Within PBEsol, a neutral Ru$_\text{Cu}$ center in RuCuAl (Fmmm) (vs. pure elements, 24 atoms/cell) is found to have a formation energy of 0.56 eV. Within PBE+D3(BJ), NbWSe$_{2}$Te$_{2}$ (P3m1) is found to have a lattice constant a of 3.455 Å and a lattice constant c of 13.11 Å. Ge substituting for Si (next to 2 Hf, 6 Si and 4 Ti) in HfTi3Si8 (C2) (1 in 24) was studied in r2SCAN, where its density of states within about 0.4 eV of the Fermi level equals 0.257 states/eV per atom. A sheet of HfTaSe4 (C2/m) (1 layer) was studied in LDA, where its work function equals 5.09 eV. A (100) slab of CsPbBr$_{3}$ (I4/mcm) (d$_{slab}$ = 4.0 Å) was studied in PBE, where its ionization potential equals 5.42 eV. Experimentally, CsPbBr3 (orthorhombic perovskite, Pnma) has an ionisation energy of 5.61 eV (film, UPS). Within LAK, a neutral V$_\text{As}$ center (next to 1 Al and 3 Ga) in CuPt-ordered GaAlAs$_{2}$ (vs. pure elements, 28 atoms/cell) (remark: doubtful: it includes the strain energy of another functional's geometry) is found to have a formation energy of 4.03 eV. PtAg3Cu4 (Cm) was studied in PBEsol, where its lattice constant a equals 4.729 Å, its lattice constant b equals 2.719 Å, its lattice constant c equals 17.42 Å, its density equals 11.51 g/cm³, its mean distance to the nearest neighbour equals 2.588 Å and its mean distance from Pt to its 12 nearest neighbours equals 2.735 Å. Within PET-OMAD-S+D3(BJ) (machine-learned potential), CdHg2Zn3Se3Te3 (P31m) is found to have a highest zone-centre vibration of the computed cell of 202.9 cm⁻¹ and an energy of mixing from HgZnSeTe and CdZnSeTe in the P3m1 structure of 0.186 meV/atom. Within PBE, a (110) film of AgPb (about 13 Å thick, with Hg for the outermost Ag) is found to have a density of states within about 0.2 eV of the Fermi level of 0.499 states/eV per atom. A (010) slab of CdHg$_{2}$Te$_{3}$ (Imm2) (d$_{slab}$ = 6.9 Å) was studied in PET-OMat-S (machine-learned potential), where its surface energy equals 0.12 J/m². The (110) surface of AlN (F-43m) (6.2 Å film) was studied in r2SCAN, where its electron affinity equals 2.90 eV. Measurements on AlN (P63mc) find an electron affinity of 1.9 eV. An O$_\text{N}$ center (site 1 of 4) in Sc$_{5}$InN$_{6}$ (Cmmm) (substituted fraction x = 1/12) was studied in PBE, where its lattice constant a equals 4.544 Å, its lattice constant b equals 13.60 Å, its lattice constant c equals 4.570 Å, its mean distance from the doped site to its 6 nearest neighbours equals 2.326 Å and its change in volume per atom equals -0.288 %. Sc2AlInSi4O14 (C2) was studied in RPBE (remark: doubtful: it includes the strain energy of another functional's geometry), where its energy of mixing from ScInSi2O7 and ScAlSi2O7 in the C2 structure equals 14.21 meV/atom. Within PBEsol, a neutral V$_\text{O}$ center (next to 1 Hf and 1 Zr) in HfZr$_{3}$O$_{8}$ (P$\bar{4}$2m) (24-atom host supercell) is found to have a largest shift of a host atom of 0.114 Å. A (110) slab of CoNiAl$_{2}$ (P4/mmm) (d$_{slab}$ = 5.9 Å) was studied in LDA, where its theoretical band gap equals 0.00 eV. Within PBE, an ultrathin sheet of Hf$_{3}$NbS$_{8}$ is found to have a highest zone-centre vibration of the computed cell of 365.7 cm⁻¹.